Simulation summary

| compound | symmetry | case | functional | remark | result | experiment |
|---|---|---|---|---|---|---|
| tantalum ditelluride (TaTe$_2$) | No. 166 | - | DFT-LDA | - | DOS near E$_F$ (about ±0.2 eV) 0.652 states/eV per atom; Fermi velocity averaged over the Fermi surface 4.931 10⁵ m/s; intraband plasma frequency ω$_p$ (isotropic average) 4.149 eV; intraband plasma frequency ω$_p$ (E ∥ ab) 4.762 eV; Drude plasma energy ħω_p along the c axis 2.510 eV; direction-averaged resistivity scaling figure of merit (ρ$_{0λ}$) 14.84 10⁻¹⁶ Ω m² | TaTe2 (C2/m): plasma energy 2.83 eV (in the basal plane, 300 K, ab-plane reflectance) |
| ReRh | No. 123 | +2% uniaxial strain parallel to [110] | DFT-LDA | - | DOS near E$_F$ (about ±0.2 eV) 0.992 states/eV per atom; Fermi velocity averaged over the Fermi surface 4.939 10⁵ m/s | - |
| Hg$_2$AsF | No. 160 | - | PBE+D3(BJ) | - | DOS near E$_F$ (about ±0.2 eV) 0.226 states/eV per atom; Fermi velocity averaged over the Fermi surface 5.002 10⁵ m/s | - |
| hexagonal close-packed aluminum | - | +1% biaxial strain in (0001), no Poisson relaxation | DFT (PBE) | - | DOS near E$_F$ (about ±0.2 eV) 0.427 states/eV per atom; Fermi velocity averaged over the Fermi surface 14.68 10⁵ m/s; energy difference ΔE with respect to the unstrained lattice 2.073 meV atom⁻¹; average in-plane normal stress (+ tensile, − compressive) 1.772 GPa | - |
| Ni4GeSi3 | R3 | -1.2% uniaxial strain along [1-100] | DFT-LDA | - | DOS near E$_F$ (about ±0.2 eV) 0.331 states/eV per atom; energy difference ΔE with respect to the unstrained lattice 0.794 meV atom⁻¹; uniaxial stress (+ tensile, − compressive) -2.051 GPa | - |
| AuCu4In3 | P-6m2 | - | DFT-LDA | - | DOS near E$_F$ (about ±0.2 eV) 0.314 states/eV per atom | - |
| Zr2Cd | I4/mmm | - | DFT (PBEsol) | - | DOS near E$_F$ (about ±0.2 eV) 0.789 states/eV per atom; Fermi velocity averaged over the Fermi surface 3.600 10⁵ m/s; intraband plasma frequency ω$_p$ (isotropic average) 4.295 eV; intraband plasma frequency ω$_p$ (E ∥ ab) 4.328 eV; Drude plasma energy ħω_p along the c axis 4.227 eV; direction-averaged resistivity scaling figure of merit (ρ$_{0λ}$) 13.09 10⁻¹⁶ Ω m² | - |
| Pt2GeSi | Pmm2 | - | r²SCAN+rVV10 | - | DOS near E$_F$ (about ±0.2 eV) 0.519 states/eV per atom; Fermi velocity averaged over the Fermi surface 5.817 10⁵ m/s | - |
| Ru$_3$Co$_2$ | No. 164 | - | DFT (PBEsol) | - | DOS near E$_F$ (about ±0.2 eV) 1.474 states/eV per atom; spin polarization near the Fermi level -29.65 %; maximum atom-resolved spin moment 0.884 μ_B | - |
| MgLu$_2$Ga | No. 225 | - | r²SCAN+rVV10 | - | DOS near E$_F$ (about ±0.2 eV) 0.541 states/eV per atom; Fermi velocity averaged over the Fermi surface 4.479 10⁵ m/s; Voigt–Reuss–Hill shear modulus 35.31 GPa; Hill Young's modulus E$_H$ 88.27 GPa; elastic constant C$_{11}$ 77.75 GPa; elastic constant C$_{12}$ 49.41 GPa | - |
| Ta$_2$WGe$_6$ | No. 21 | -4.5% uniaxial deformation along [100], cell otherwise fixed | WC+SOC | - | DOS near E$_F$ (about ±0.2 eV) 0.312 states/eV per atom | - |
| rock-salt aluminum arsenide | - | - | PBE+D3(BJ) | - | DOS near E$_F$ (about ±0.2 eV) 0.389 states/eV per atom; Fermi velocity averaged over the Fermi surface 7.622 10⁵ m/s; total energy with respect to the Pa$\bar{3}$ structure 72.38 meV atom⁻¹ | - |
| Zr$_3$V$_3$C$_4$ | No. 156 | - | DFT (PBEsol) | doubtful | DOS near E$_F$ (about ±0.2 eV) 0.481 states/eV per atom | - |
| AlPt | No. 198 | keeping the MgPt lattice | DFT (PBE) | doubtful | DOS near E$_F$ (about ±0.2 eV) 0.213 states/eV per atom | - |
| titanium monosilicide (TiSi) | No. 65 | - | r2SCAN meta-GGA | - | DOS near E$_F$ (about ±0.2 eV) 0.538 states/eV per atom; Fermi velocity averaged over the Fermi surface 4.815 10⁵ m/s | - |
| Ca$_3$TiCAs$_2$ | No. 187 | 2 GPa | DFT (PBEsol) | not the ground state | DOS near E$_F$ (about ±0.2 eV) 0.566 states/eV per atom; spin polarization near the Fermi level 9.03 %; maximum atom-resolved spin moment 0.874 μ_B | - |
| InCuOTe | No. 25 | keeping the ScCuOTe lattice | DFT (PBEsol) | doubtful | DOS near E$_F$ (about ±0.2 eV) 0.288 states/eV per atom | - |
| MnFe$_3$ | No. 123 | - | r2SCAN meta-GGA | - | DOS near E$_F$ (about ±0.2 eV) 0.602 states/eV per atom; Fermi velocity averaged over the Fermi surface 3.255 10⁵ m/s; spin polarization near the Fermi level 26.36 %; maximum atom-resolved spin moment 2.545 μ_B | - |
| MoCo2 | Fd-3m | - | DFT (PBE) | - | DOS near E$_F$ (about ±0.2 eV) 1.531 states/eV per atom | - |
| Ta$_2$ZrC$_3$ | No. 139 | keeping the Hf$_2$ZrC$_3$ lattice | rSCAN | - | DOS near E$_F$ (about ±0.2 eV) 0.303 states/eV per atom | - |
| PdNiSi$_2$ | No. 11 | +1.5% biaxial strain in (001), no Poisson relaxation | DFT (PBEsol) | - | DOS near E$_F$ (about ±0.2 eV) 0.310 states/eV per atom; energy difference ΔE with respect to the unstrained lattice 6.978 meV atom⁻¹; average in-plane normal stress (+ tensile, − compressive) 5.599 GPa | - |
| ScNbGa2Sb2 | Amm2 | +2.4% biaxial strain in the (001) plane | DFT (PBE) | - | DOS near E$_F$ (about ±0.2 eV) 0.374 states/eV per atom | - |
| copper(II) oxide (CuO) | No. 186 | - | DFT-LDA | - | DOS near E$_F$ (about ±0.2 eV) 1.153 states/eV per atom; Fermi velocity averaged over the Fermi surface 2.233 10⁵ m/s | - |
| fluorite-type CoSi2 | Fm-3m | -3% biaxial strain in the (001) plane, other dimensions held | vdW-DF | - | DOS near E$_F$ (about ±0.2 eV) 0.352 states/eV per atom; Fermi velocity averaged over the Fermi surface 7.312 10⁵ m/s; energy difference ΔE with respect to the unstrained lattice 25.85 meV atom⁻¹; average in-plane normal stress (+ tensile, − compressive) -11.35 GPa | - |